First-principles data

- TaNbSn4 (I422): PBEsol+DMFT largest lasting moment of a d shell in the paramagnet 0.158 μB, largest instantaneous moment of a d shell 1.731 μB, mass enhancement of the quasiparticles 1.052
- SiSe2 (P-3m1, no. 164), +2.25% biaxial strain in the (0001) plane: LDA volume 21.1 Å³/atom [experimental value: unstrained SiSe2 (Ibam): volume 28.25 Å³/atom (diffraction)]
- AgCO3 (R-3c, no. 167): PBEsol density of states within about 0.2 eV of the Fermi level 0.502 states/eV per atom
- C8H14O6S2 (P-1, no. 2): HSE06+D3 lattice constant a 6.303 Å, lattice constant b 6.488 Å, lattice constant c 7.610 Å, density 1.637 g/cm³, mean distance to the nearest neighbour 1.153 Å [experimental value: a = 6.221, b = 6.566, c = 7.685 Å (single crystal, 120 K, single-crystal X-ray diffraction, on the paper's own axes)]
- Hf3B4 (Immm, no. 71): LDA (remark: doubtful: the average over energy may be far from the value at the Fermi level itself, and can even change the other way) density of states within about 0.2 eV of the Fermi level 0.404 states/eV per atom
- AgMnF3 (Pm-3m, no. 221), on the lattice of AgZnF3: MGGAC density of states within about 0.2 eV of the Fermi level 0.180 states/eV per atom, spin polarisation near the Fermi level 75.24 %, largest spin moment on one atom 4.510 μB
- Nb6W (R-3, no. 148): LDA density of states within about 0.2 eV of the Fermi level 1.220 states/eV per atom
- La2GaTe (R-3m, no. 166): r2SCAN density of states within about 0.2 eV of the Fermi level 0.610 states/eV per atom, mean Fermi velocity 3.677 10⁵ m/s, shear modulus (Hill average) 22.10 GPa, Young's modulus (Hill average) 58.07 GPa, elastic constant C11 76.83 GPa, elastic constant C12 31.12 GPa
- Ti3Cu2Al (P4/mmm, no. 123): r2SCAN formation energy -0.19 eV/atom
- Rb2CaSe2O8 (R-3m, no. 166): DSH computed smallest direct gap 8.603 eV
- Pd5Ni (C2/m, no. 12), on the lattice of Pd5Au: PBEsol mean distance to the nearest neighbour 2.742 Å, mean distance from the Ni site to its 12 nearest neighbours 2.760 Å
- Sn4Te3SeH4I4 (R3m, no. 160): SCAN+rVV10 computed smallest direct gap 0.424 eV